CrVO4-type thallic phosphate by hybrid DFT (HSE06) → K_HSE06 75 GPa, elastic shear modulus μ at the HSE06 level 37 GPa, Young's modulus calculated with HSE06 95 GPa
URuAl in P6̄2m, no. 189 by DFT (r2SCAN) → maximum atomic magnetic moment μ_max 1.90 Bohr magnetons, absolute DOS spin polarization at EF 16 %
ScCoSn in Cm, no. 8 by DFT (r2SCAN) → mass per unit volume 6.42 g/cm^3, decomposition energy (negative if stable) 217 meV/atom, cohesive energy Ec 4.26 eV/atom, DOS at the Fermi level 0.52 per eV per atom
BaMg4GeSb2 in R-3m by HSEsol → total magnetic moment per atom 0.00 μB per atom
Ba3CdTa2O9 in P-3m1 by r²SCANh → calculated energy gap 4.96 eV
K₃AlAs₂O₆ in P3̄m1, no. 164 by DFT (r2SCAN) → calculated energy gap 3.69 eV
RbCa₂BrCl₄ in I4/mcm, no. 140 by DD-r²SCANH with spin-orbit coupling → calculated energy gap 7.80 eV
KInSnTe₄ in I4̄, no. 82 by DFT (r2SCAN) → V/N 41.5 Å³ per atom
Sr₂CuPdO₄ in P2₁/m, no. 11 by DFT (r2SCAN) → V/N 14.7 Å³ per atom
K₂LaS₄Cl in I4̄2d, no. 122 by hybrid DFT (HSE06) → calculated energy gap 3.61 eV
CrB-type strontium monogermanide in Cmcm, no. 63 by DFT (r2SCAN) → V/N 28.8 Å³ per atom; vs measured: volume = 28.46 Å³/atom (diffraction)
K2Te3 in Pmmn by r²SCAN+rVV10 → first-step O₂ uptake by mass 5.2 %
vanadia in C2, no. 5 by DFT (r2SCAN) → total magnetic moment per atom 0.00 μB per atom
Fe2O(OH)2Cl2 in C2/m by r²SCAN+rVV10 → ΔHf -1.26 eV/atom
Na3MnO4 in Pmn21 by DFT (PBE) → V/N 15.2 Å³ per atom
Li₄Fe₃CrO₈ in C2/m, no. 12 by r²SCANh → r2SCANh band gap 2.41 eV, offset of the lowest direct bandgap above the fundamental bandgap with the r2SCANh hybrid functional 0.18 eV
NiFe2O4 in R3m by DFT (r2SCAN) → total magnetic moment per atom 0.71 μB per atom; vs measured: NiFe2O4 (spinel, Fd-3m): saturation moment per atom = 0.343 μB
Mn₂Ni₄GaSn in R3̄m, no. 166 by DFT (r2SCAN) → mass per unit volume 8.63 g/cm^3, decomposition energy (negative if stable) 19 meV/atom, cohesive energy Ec 4.20 eV/atom, DOS at the Fermi level 0.50 per eV per atom
Re2NiAl2 in I4/mmm by DFT (r2SCAN) → total magnetic moment per atom 0.00 μB per atom
Sc₂CI₂ in R3̄m, no. 166 by r²SCAN+rVV10 → total magnetic moment per atom 0.00 μB per atom
Cs2Ta3I5Br4 in C2/m, start: r²SCAN by GW (G0W0@r²SCAN) → calculated energy gap 2.37 eV
Ag3TaTe4 in P-43m by r²SCAN+rVV10 → V/N 32.1 Å³ per atom
Fe3O4 in Imma by r²SCAN+rVV10 → V/N 10.3 Å³ per atom; vs measured: Fe3O4 (Fd-3m): volume = 10.56 Å³/atom (diffraction)
barium aluminum tantalate in Fm3̄m, no. 225 by G0W0@r²SCAN → calculated Eg,dir − Eg (G0W0, no excitonic effects) 0.00 eV